First-principles data

HfSn₂S₃Se₃ (P3m1) by rVV10 -> mean atomic volume 25.1 Å3/atom
SnRh₂Nb (I4/mmm) by WC -> electronic density of states near the Fermi level (within about 0.4 eV) 0.676 states/eV per atom
AlAu₂Ce (Fm3̄m), constrained to the CeAu₂In lattice by TASK (remark: doubtful) -> average Fermi velocity 3.737 10⁵ m/s
AuTi₃ (P4/mmm), (001) in-plane biaxial strain of +1% by DFT (PBEsol) -> mean atomic volume 16.5 Å3/atom; vs experimental value: unstrained AuTi3 (Pm-3m): volume = 17.83 Å³/atom (diffraction)
In₃AsS₂ (Immm) by HSE06 hybrid DFT -> θ_D from elastic constants 273.3 K
HfSc3Ir2 (Fmm2) by HSEsol -> calculated bandgap 0.00 eV
Hg₃BeSe₂Te₂ (Pmm2) by PET-OMat-S+D3(BJ) (machine-learned potential) -> mean atomic volume 28.5 Å3/atom
Al₃PtRu₂ (Cmmm) by DFT (PBEsol) -> polycrystalline longitudinal elastic wave velocity v_l 6.212 km/s, polycrystalline shear wave velocity 3.516 km/s, θ_D from elastic constants 490.2 K
Co₂LuGe₂ (I4/mmm), uniaxial [001] strain of -1.5% by DFT (PBEsol) -> mean atomic volume 14.8 Å3/atom
LuCsS₂O₈ (P3̄m1) by RS-DDH -> calculated direct gap E_g,dir 9.767 eV
CoPd₂Cs₂S₄ (Fmmm) by r2SCAN meta-GGA -> mean atomic volume 26.4 Å3/atom
SnPt₇ (Fm3̄m) by PET-MAD-S 1.6 (machine-learned potential) -> VRH shear modulus G 47.43 GPa, E_VRH 133.2 GPa, C11 272.2 GPa, C12 213.4 GPa, C44 65.32 GPa, ν (Hill average) 0.405
Ni₂Ir₃La (P6/mmm) by PET-OMat-S (machine-learned potential) -> lowest optical phonon frequency at Γ (imaginary shown as negative) 53.50 cm⁻¹
Co₂SbAsS₂ (P2₁), uniaxial [001] strain of +1% by r2SCAN meta-GGA (remark: without LO-TO splitting) -> highest Γ-point phonon frequency 390 cm⁻¹
Y2S3 (Fddd) by r2SCAN meta-GGA -> static k value 14.1
ordered Ga₀.₄Al₀.₆P₀.₄As₀.₆ (R3m) by r2SCAN meta-GGA -> directional harmonic mean hole mass ⟨1/m_h*⟩⁻¹ 0.245 m0
CuKO (I4/mmm) by HSE06 hybrid DFT (remark: without LO-TO splitting) -> highest Γ-point phonon frequency 598 cm⁻¹
AlGaSrSe₄ (P4/nbm) by r2SCAN meta-GGA -> static k value 9.5
ordered Ga₀.₅Al₀.₅As₀.₅Sb₀.₅ (Pmm2), (001) in-plane biaxial strain of -1% by AK13 -> calculated direct gap E_g,dir 1.275 eV
Li4Sr3SnGeN6 (Cm) by HSE06 hybrid DFT (remark: doubtful: the cell and its end members may not have kept one structure) -> energy of mixing ΔE_mix (reference states: Li₄Sr₃Ge₂N₆ and Li₄Sr₃Sn₂N₆, both in space group C2/m) 5.023 meV atom⁻¹
In₃Se₂S₂ (C2/m) by r2SCAN+D3(BJ) -> electronic density of states near the Fermi level (within about 0.2 eV) 0.176 states/eV per atom
Cs3RbNa4Se2Te2 (I4mm) by DFT (PBEsol) -> average electron effective mass 0.23 m0
Cu₇Co (Fmmm) by MACE-MPA-0 (machine-learned potential) -> θ_D from elastic constants 352.9 K
ordered In₀.₅Ga₀.₅P₀.₂₅As₀.₇₅ (P3m1), uniaxial [0001] strain of +1.2% by PET-OMAD-S (machine-learned potential) -> strain-induced change in total energy 1.307 meV atom⁻¹, uniaxial stress (tension positive) 1.385 GPa
AlPtTa (F4̄3m), uniaxial [110] strain of -3.6% by r2SCAN meta-GGA -> density 12.35 g/cm3, average nearest-neighbour interatomic distance 2.583 Å, minimum first-shell distance around Ta 2.586 Å, maximum distance from Ta to its first-shell neighbors 2.620 Å, mean transverse normal strain 1.151 %
SnIn₂Ag (Cm) by DFT (PBEsol) -> calculated bandgap 0.00 eV
W₃Nb (P4/mmm) by HISS -> electronic density of states near the Fermi level (within about 0.2 eV) 0.271 states/eV per atom, average Fermi velocity 8.906 10⁵ m/s, VRH shear modulus G 129.8 GPa, E_VRH 341.2 GPa, C11 471.0 GPa, C12 257.4 GPa
lithium oxide (P4₂/mnm), uniaxial [100] strain of +1.5% by PBEsol+D3(BJ) -> calculated bandgap 3.65 eV; vs experimental value: unstrained Li2O (Fm-3m): band gap = 8.0 eV (single crystal)
L12 NiPt₃ by HISS (remark: doubtful) -> net magnetic moment μ 0.71 Bohr magnetons per atom
AlKSiO₄ (I4̄), (110) in-plane biaxial strain of +3.6% by DFT (PBEsol) (remark: without LO-TO splitting) -> highest Γ-point phonon frequency 992 cm⁻¹
ReNb₅ (P4/mmm) by r2SCAN meta-GGA -> cell length a 3.241 Å, lattice constant c 9.916 Å, density 10.38 g/cm3, average nearest-neighbour interatomic distance 2.804 Å, average distance between Re and its 8 nearest neighbours 2.778 Å
InScPbCa (F4̄3m) by SOGGA -> mean atomic volume 25.1 Å3/atom